DFT results

SnSi9 (I-4), on the lattice of GeSi9 by SevenNet-0 (machine-learned potential) (remark: without LO-TO splitting) → ω_max(Γ) 435 cm-1
SiSe₂ (silicon(IV) selenide) (P3₁21), (0001) plane strained biaxially by +1% by PET-OMat-S+D3(BJ) (machine-learned potential) (remark: without LO-TO splitting) → ω_max(Γ) 429 cm-1 [measured: unstrained SiSe2 (bulk chain structure of edge-sharing tetrahedra, Ibam): highest zone-centre phonon 515 cm⁻¹ (Raman)]